{"formula": "cubic GaLi3N2", "sg": "Ia-3", "xc": "DFT-r2SCAN", "volume [Å³/atom]": 9, "measured": "volume 9.20 Å³/atom (diffraction)"}
{"formula": "cubic AlLi3N2", "sg": "Ia-3", "xc": "DFT-r2SCAN", "volume [Å³/atom]": 9, "measured": "volume 8.87 Å³/atom (diffraction)"}
{"formula": "tetragonal Cu2TiP", "sg": "I41/amd", "xc": "DFT-r2SCAN", "volume [Å³/atom]": 13}
{"formula": "TlSe-type InGaSe2", "sg": "I4/mcm", "xc": "r²SCAN+rVV10", "volume [Å³/atom]": 25}
{"formula": "MnBO3", "sg": "C2/c", "xc": "r²SCAN+U", "volume [Å³/atom]": 9}
{"formula": "wurtzite CuI", "xc": "r²SCAN+rVV10", "volume [Å³/atom]": 27, "measured": "volume 28.51 Å³/atom (diffraction)"}
{"formula": "monoclinic Hg3Se2S", "sg": "Cc", "xc": "r²SCAN+rVV10", "volume [Å³/atom]": 28}
{"formula": "monoclinic BeMgSe2", "sg": "Cm", "xc": "DFT-r2SCAN", "volume [Å³/atom]": 21}
{"formula": "trigonal Cr2MnO8", "sg": "P-3", "xc": "r²SCAN+U+rVV10", "volume [Å³/atom]": 13}
{"formula": "triple perovskite Ta2CoBa3O9", "xc": "r²SCAN+U", "volume [Å³/atom]": 14}
{"formula": "KCuF5", "sg": "Immm", "xc": "DFT-r2SCAN", "volume [Å³/atom]": 14}
{"formula": "tetragonal Ag2BaO2", "sg": "I41/amd", "xc": "DFT-r2SCAN", "volume [Å³/atom]": 19}
{"formula": "hexagonal SrLiP", "sg": "P63/mmc", "xc": "DFT-r2SCAN", "volume [Å³/atom]": 22}
{"formula": "jokokuite (MnSO4·5H2O)", "xc": "r²SCAN+U+rVV10", "volume [Å³/atom]": 9, "measured": "volume 9.04 Å³/atom (diffraction)"}
{"formula": "Cd4SeS3", "sg": "R3m", "xc": "r²SCAN+rVV10", "volume [Å³/atom]": 26}
{"formula": "hexagonal Nb4CaO11", "sg": "P6322", "xc": "DFT-r2SCAN", "volume [Å³/atom]": 13}